compound  symmetry  system  experiment  theory  result
orthorhombic ordered HgS0.5Se0.5  Pmn21, orthorhombic  -  -  PBEsol  mass density 7.812 g cm⁻³; nearest-neighbor distance averaged over all atoms 2.572 Å
monoclinic FeKTe2  C2/c, monoclinic  -  -  PBEsol  mass density 4.744 g cm⁻³; nearest-neighbor distance averaged over all atoms 2.748 Å; lattice parameter a 7.461 Å; b 12.33 Å; c 5.814 Å; angle between the a and c axes of the conventional cell 113.5 degrees
α-SnO  P4/nmm  -  density 6.446 g/cm³ (tetragonal, 273 K), a = 3.81, c = 4.82 Å (B10 type)  rev-vdW-DF2  mass density 6.244 g cm⁻³; nearest-neighbor distance averaged over all atoms 2.246 Å; lattice parameter a 3.846 Å; c 4.845 Å; minimum Sn–neighbor distance d_min 2.246 Å
monoclinic AlGa3In2P6  Cm, monoclinic  -  -  PBEsol  mass density 4.132 g cm⁻³; nearest-neighbor distance averaged over all atoms 2.385 Å; lattice parameter a 14.64 Å; b 3.936 Å; c 9.447 Å; angle between the a and c axes of the conventional cell 105.8 degrees
orthorhombic Ru3MoV2Si3  Amm2, orthorhombic  -  -  r²SCAN  mass density 7.909 g cm⁻³; nearest-neighbor distance averaged over all atoms 2.439 Å; lattice parameter a 3.644 Å; b 10.72 Å; c 6.294 Å; avg. NN distance at the V site (11 neighbors) 2.745 Å
trigonal GaIn2N2As  P3m1, trigonal  -  -  PBEsol  mass density 6.368 g cm⁻³; nearest-neighbor distance averaged over all atoms 2.149 Å; lattice parameter a 3.582 Å; c 9.442 Å; avg. NN distance at the N site (4 neighbors) 2.126 Å
TmLi2In  Fm-3m  -  -  PBEsol  mass density 6.096 g cm⁻³; nearest-neighbor distance averaged over all atoms 2.975 Å; lattice parameter a 6.870 Å; avg. NN distance at the Li site (8 neighbors) 2.975 Å
V2S5  Cmmm  started as P2/m  V2S5 (phase not stated): density 3 g/cm³ (specific gravity)  PBE  mass density 2.813 g cm⁻³; nearest-neighbor distance averaged over all atoms 2.274 Å; lattice parameter a 4.628 Å; b 14.79 Å; c 4.525 Å; minimum V–neighbor distance d_min 2.215 Å
rock-salt GeSe  Fm-3m  -  a = 5.73 Å (high-temperature cubic B1); GeSe (orthorhombic, Pnma): density 5.529 g/cm³  PBEsol  mass density 5.870 g cm⁻³; nearest-neighbor distance averaged over all atoms 2.778 Å; lattice parameter a 5.556 Å; avg. NN distance at the Ge site (6 neighbors) 2.778 Å
cubic MoNb  Pm-3m, cubic  -  -  PBEsol  mass density 9.618 g cm⁻³; nearest-neighbor distance averaged over all atoms 2.767 Å; lattice parameter a 3.195 Å; minimum Mo–neighbor distance d_min 2.767 Å
cubic perovskite CsCdF3  Pm-3m  -  density 5.639 g/cm³ (perovskite (cubic), 298 K, X-ray), a = 4.467 Å (cubic perovskite, 300 K, synchrotron powder x-ray diffraction)  PBEsol  mass density 5.641 g cm⁻³; nearest-neighbor distance averaged over all atoms 2.417 Å; lattice parameter a 4.465 Å; avg. NN distance at the Cd site (6 neighbors) 2.232 Å
tetragonal SnTiSr2O6  P4/mmm, tetragonal  -  -  PBEsol  mass density 5.774 g cm⁻³; nearest-neighbor distance averaged over all atoms 2.120 Å; lattice parameter a 3.984 Å; c 7.933 Å; avg. NN distance at the Sr site (12 neighbors) 2.813 Å
Ga2BN2Sb  P3m1  -  -  r2SCAN+rVV10  mass density 5.964 g cm⁻³; nearest-neighbor distance averaged over all atoms 1.933 Å; lattice parameter a 2.942 Å; c 11.14 Å; avg. NN distance at the B site (3 neighbors) 1.755 Å
tetragonal HfLi5NAs2  P4/mmm, tetragonal  -  -  PBEsol  mass density 4.758 g cm⁻³; nearest-neighbor distance averaged over all atoms 2.232 Å; lattice parameter a 5.579 Å; c 4.227 Å; avg. NN distance at the Hf site (2 neighbors) 2.113 Å
trigonal HgCd2Mg2S5  P3m1, trigonal  -  -  PBE  mass density 4.205 g cm⁻³; nearest-neighbor distance averaged over all atoms 2.517 Å; lattice parameter a 4.152 Å; c 33.55 Å; avg. NN distance at the S site (4 neighbors) 2.535 Å
rhombohedral Hg2Pb3S3Se2  R3m, rhombohedral  -  -  PBE  mass density 8.212 g cm⁻³; nearest-neighbor distance averaged over all atoms 2.924 Å; lattice parameter a 4.193 Å; c 50.87 Å; avg. NN distance at the Hg site (6 neighbors) 2.868 Å
cubic InNi2Ge  Fm-3m, cubic  -  -  PBEsol  mass density 9.194 g cm⁻³; nearest-neighbor distance averaged over all atoms 2.615 Å; lattice parameter a 6.039 Å; avg. NN distance at the In site (8 neighbors) 2.615 Å
trigonal InBP2  P3m1, trigonal  -  -  r²SCAN  mass density 4.294 g cm⁻³; nearest-neighbor distance averaged over all atoms 2.133 Å; lattice parameter a 3.643 Å; c 6.310 Å; avg. NN distance at the In site (4 neighbors) 2.455 Å
rhombohedral Ni2OSe  R-3m, rhombohedral  -  -  PBEsol  mass density 7.758 g cm⁻³; nearest-neighbor distance averaged over all atoms 2.194 Å; lattice parameter a 3.165 Å; c 15.72 Å; avg. NN distance at the Ni site (3 neighbors) 2.133 Å
RuCo2IrSi8  R3m  -  -  PBE  mass density 6.251 g cm⁻³; nearest-neighbor distance averaged over all atoms 2.352 Å; lattice parameter a 3.837 Å; c 39.75 Å; avg. NN distance at the Ir site (8 neighbors) 2.475 Å
hexagonal scandium arsenide  P63/mmc, hexagonal  wurtzite input cell  -  PBEsol  mass density 4.074 g cm⁻³; nearest-neighbor distance averaged over all atoms 2.656 Å; lattice parameter a 4.601 Å; c 5.331 Å; minimum Sc–neighbor distance d_min 2.656 Å
hexagonal Sn2Al2Ni7  P-6m2, hexagonal  -  -  PBE  mass density 7.766 g cm⁻³; nearest-neighbor distance averaged over all atoms 2.425 Å; lattice parameter a 4.166 Å; c 9.988 Å; avg. NN distance at the Sn site (10 neighbors) 2.639 Å
trigonal In2Cd2O5  P-3m1, trigonal  -  -  PBE+D3(BJ)  mass density 7.355 g cm⁻³; nearest-neighbor distance averaged over all atoms 2.242 Å; lattice parameter a 3.342 Å; c 12.48 Å; avg. NN distance at the In site (6 neighbors) 2.251 Å
orthorhombic Ca2BaP2  Cmc21, orthorhombic  -  -  PBEsol  mass density 3.267 g cm⁻³; nearest-neighbor distance averaged over all atoms 2.923 Å; lattice parameter a 4.492 Å; b 18.14 Å; c 6.972 Å; mean first-shell distance ⟨R⟩ for the P site 3.025 Å